BN, C substituting for N in a sheet, 25% C by DFT-PBE -> height between the outermost atoms 0.000 Å, mean distance from the doped site to its 3 nearest neighbours 1.514 Å, change in area per atom 4.006 %
GaAl₂AsSb₂(100) surface (space group Imm2, No. 44), 6.4 Å thick by HSE03 -> electron affinity 4.81 eV
C15 NbCr₂ by DFT-PBEsol (remark: doubtful) -> density of states within about 0.4 eV of the Fermi level 1.018 states/eV per atom
K₂TiF₆ (space group P3̄m1, No. 164), barium dopant on a potassium site (BaK), site fraction 1/6 by DFT-PBE -> mean distance from the doped site to its 12 nearest neighbours 2.884 Å, change in volume per atom -0.844 %
In4Al3GaSb8 (space group I-4m2) by DFT-PBEsol -> volume 31.8 Å³/atom
Co2AgCu2 (space group C2/m) by EAM (force field) -> bulk modulus 130 GPa
NaInTe2 (space group I4/mcm), (101) surface, 10.8 Å film by PBEsol+D3(BJ) (remark: doubtful: it includes the strain energy of another functional's geometry) -> surface energy 0.72 J/m2
zinc-blende AlAs (space group F4̄3m, No. 216), carbon dopant on an arsenic site (CAs), site fraction 1/16 by PBE+D3(BJ) -> calculated widest gap near the Fermi level 1.299 eV, calculated gap between filled and empty levels 0.000 eV; vs lab value: undoped AlAs (F-43m): band gap = 2.16 eV